Simulation summary

Sc2NiAg in P4/mmm | HSE06 | compression modulus: 95 GPa
calcite-type ZnCO₃, at 1.5 gigapascals | r²SCAN (remark: without LO-TO splitting) | ω_max(Γ): 1424 cm^-1 [lab value: ZnCO3 (R-3c) at ambient pressure: highest zone-centre phonon = 1408 cm⁻¹ (powder, Raman)]
BaSrSe₂O₆ in R3̄, under uniaxial strain of +1.5% in the [11̄00] direction, other dimensions fixed | LDA | calculated E_gap: 4.11 eV
ScPtCu in Cmcm | BLYP | calculated E_gap: 0.00 eV
Sn₂SSe₃ in Pmn2₁ | r2SCAN+D3(BJ) | unit-cell edge length a: 3.784 angstrom | unit cell dimension b: 6.547 angstrom | c lattice constant: 12.38 angstrom | ρ: 5.486 g/cm³ | mean NN distance: 2.649 angstrom | mean interatomic distance between tin and its 6 nearest neighbouring atoms: 2.676 angstrom
MoP in P-6m2, -2% biaxial strain in the (11-20) plane | HSE06 | atomic volume: 13.7 Å³/atom [lab value: unstrained MoP (P-6m2): volume = 14.35 Å³/atom (diffraction)]
TiZrMoSi6 in P2 | r²SCAN | atomic volume: 14.6 Å³/atom
LaLuCu2O2Te2 in P4mm | HSE06 | atomic volume: 19.4 Å³/atom
Y₂N in I4₁/amd | PBEsol | atomic volume: 20.0 Å³/atom
Hg₃ZnSeTe₃ in Cm | r2SCAN+rVV10+SOC (remark: doubtful: it includes the strain energy of another functional's geometry) | heat of formation: -0.28 eV/atom
ZrS₂ in R3̄m, +1% biaxial strain in (0001), no Poisson relaxation | PET-OMAD-S+D3(BJ) (machine-learned potential) | ΔE vs. the undeformed cell: 2.090 meV per atom | avg. in-plane stress (+ = tension): 1.595 GPa
WMo₃Se₈ in P6̄m2, uniaxial strain ε = -0.75% along [112̄0] | r2SCAN+D3(BJ) | unit-cell edge length a: 3.298 angstrom | c lattice constant: 26.09 angstrom | ρ: 7.490 g/cm³ | mean NN distance: 2.522 angstrom | shortest Mo–X distance (X in the first shell): 2.520 angstrom | longest Mo bond length in the first coordination shell: 2.527 angstrom